First-principles data

| formula | symmetry | system | method | remark | result | measured |
|---|---|---|---|---|---|---|
| Zr3Ti3Ir2 | R32 | - | PET-OMat-S (machine-learned potential) | - | highest zone-centre vibration of the computed cell 300.2 cm⁻¹ | - |
| Y2NiPdAs2 | Pmc21 | - | MACE-MPA-0 (machine-learned potential) | - | energy of formation -1.1 eV per atom | - |
| YClBr<sub>2</sub> | C2/m, no. 12 | - | optPBE-vdW | doubtful | mean electron mass 1.41 electron masses | - |
| BaTaRhO<sub>6</sub> | P312, no. 149 | (11-20)-oriented surface, 7.9 Å thin film | DFT-LDA | - | ionization potential 6.0 eV | - |
| NaAlPo2 | I4/mcm | (101) surface, 10.7 Å film | DFT (r2SCAN) | - | electron affinity 3.3 eV | - |
| In<sub>2</sub>PbF<sub>4</sub> | - | neutral V<sub>Pb</sub> in a sheet, 28-atom supercell | DFT-LDA | - | net spin moment of the cell 0.000 μB; largest spin moment on one atom 0.000 μB | - |
| Pt<sub>4</sub>Bi<sub>3</sub>SbSe<sub>4</sub> | Cm, no. 8 | - | DFT (PBEsol) | - | volume 23 Å³ per atom | - |
| Ti<sub>3</sub>W<sub>2</sub>Zn | - | (110)-oriented slab, thickness of about 9 Å, with substitution of the outermost Ti by Hf | BLYP | - | calculated band gap 0.0 eV | - |
| spinel ZnAl<sub>2</sub>Se<sub>4</sub> | - | - | DFT (r2SCAN) | - | calculated band gap 2.1 eV | ZnAl2Se4 (I-4): band gap = 3.52 eV (13 K, optical energy gap) |
| Ta<sub>3</sub>NbSi<sub>3</sub> | Cmcm, no. 63 | - | DFT (PBEsol) | - | energy of formation -0.4 eV per atom | - |
| NbCr2Se6 | C2/m | sheet, 1 layer | r²SCAN+rVV10 | - | cleavage energy 0.4 J/m² | - |
| Hf<sub>6</sub>VAs<sub>2</sub> | P-62m, no. 189 | (10-10)-oriented surface, 12.7 Å thin film | DFT (r2SCAN) | - | surface energy 1.5 J/m² | - |